PBE+D3(BJ) predicts that Sb substituting for W (next to 6 Se) in WSSe [P-6m2] (1 in 12) has an a-axis length of 3.245 Å, a c-axis lattice parameter of 24.96 Å, a mean distance between the dopant and its 6 nearest neighbours of 2.709 Å and a ΔV/V (per-atom volumes) of 1.962 %.
DFT-PBEsol predicts that β-BaO₈P₂Zr has an a-axis length of 5.281 Å and a c-axis lattice parameter of 7.475 Å.
DFT-PBEsol gives m-LaNbO₄ an a-axis length of 7.591 Å, a lattice constant b of 11.49 Å and a c-axis lattice parameter of 5.368 Å. Experiment gives it a = 5.558, b = 11.529, c = 5.201 Å (monoclinic fergusonite, 300 K, I2/a setting, powder XRD, on the paper's own axes).
DFT (r2SCAN) gives sulfur-site phosphorus (P_{S}) in trigonal Mg₂SSe₃Zn₂ [P3m1] (1 of 4 replaced) an a-axis length of 4.051 Å, a c-axis lattice parameter of 13.36 Å, a mean distance between the dopant and its 4 nearest neighbours of 2.454 Å and a ΔV/V (per-atom volumes) of 0.620 %.
DFT-PBEsol predicts that silicon-site bismuth (Bi_{Si}) in tetragonal ordered Si₀.₂₅Ge₀.₇₅ [P4̄m2] (1 of 8 replaced) has an a-axis length of 4.011 Å, a c-axis lattice parameter of 5.655 Å, a mean distance between the dopant and its 4 nearest neighbours of 2.716 Å and a ΔV/V (per-atom volumes) of 3.381 %.
DFT-PBEsol predicts that rock-salt ScP [Fm-3m] has an a-axis length of 5.246 Å. Experiment gives it a = 5.309 Å (NaCl type, 298 K).
DFT-PBE predicts that tetragonal GeSe₂ [I4̄2d] has an a-axis length of 6.062 Å and a c-axis lattice parameter of 9.647 Å. When GeSe2 (I-42d) is measured, a = 5.731, c = 9.691 Å (powder X-ray diffraction).
DFT (r2SCAN) gives cubic F₆K₂Ni [Fm3̄m] an a-axis length of 8.017 Å, a volumetric mass density of 3.234 g/cc, an average nearest-neighbor distance of 2.019 Å and an average distance from K to its 12 nearest neighbors of 2.843 Å. In the lab, F6K2Ni (Fm-3m) shows a = 8.11 Å (cubic).
PBE+D3(BJ) predicts that ε-InSe has an a-axis length of 4.038 Å, a c-axis lattice parameter of 16.61 Å, a volumetric mass density of 5.487 g/cc, an average nearest-neighbor distance of 2.662 Å and an average interlayer distance d of 8.307 Å. Measurements on it find a = 4.005, c = 16.64 Å (X-ray diffraction). Measurements on InSe (phase not stated) find a density of 5560 kg/m³, or 5.56 g/cm³.
DFT-PBE predicts that phosphorus-site selenium (Se_{P}) (site 2 of 4) in monoclinic Al₅As₂GaP₄ [Cm] (1 of 12 replaced) has an a-axis length of 13.45 Å, a lattice constant b of 3.660 Å, a c-axis lattice parameter of 8.750 Å, a mean distance between the dopant and its 6 nearest neighbours of 2.715 Å and a ΔV/V (per-atom volumes) of 0.957 %.
DFT-PBEsol predicts that cubic Ba₂O₆SnTi [Fm3̄m] has an a-axis length of 8.116 Å.
DFT-PBEsol predicts that antimony-site selenium (Se_{Sb}) in trigonal Al₆As₂PSb₃ [P31m] (x_Se = 16.7%) has an a-axis length of 7.162 Å, a c-axis lattice parameter of 6.756 Å, a mean distance between the dopant and its 4 nearest neighbours of 2.551 Å and a ΔV/V (per-atom volumes) of -1.581 %.
DFT-PBE predicts that Sn3STe2 [P-3m1] has an a-axis length of 4.388 Å and a c-axis lattice parameter of 10.78 Å.
DFT-PBE predicts that P substituting for Se (site 4 of 4) in MnZn5Se6 [Pmm2] (1 in 12) has an a-axis length of 4.021 Å, a lattice constant b of 12.18 Å, a c-axis lattice parameter of 5.725 Å, a mean distance between the dopant and its 4 nearest neighbours of 2.357 Å and a ΔV/V (per-atom volumes) of -1.798 %.
PBE+D3(BJ) predicts that Janus SSeSn [P3m1] has an a-axis length of 3.754 Å, a c-axis lattice parameter of 5.911 Å, a volumetric mass density of 5.290 g/cc, an average nearest-neighbor distance of 2.643 Å and an average interlayer distance d of 5.911 Å.
DFT-PBEsol gives monoclinic CrF₂ [P2₁/c] (at a (100) biaxial strain of -1.2%) an a-axis length of 3.586 Å, a lattice constant b of 4.615 Å and a c-axis lattice parameter of 5.446 Å. Measurements on CrF2 (P21/c) find a = 3.513, b = 4.713, c = 5.565 Å (293 K, powder XRD, on the paper's own axes).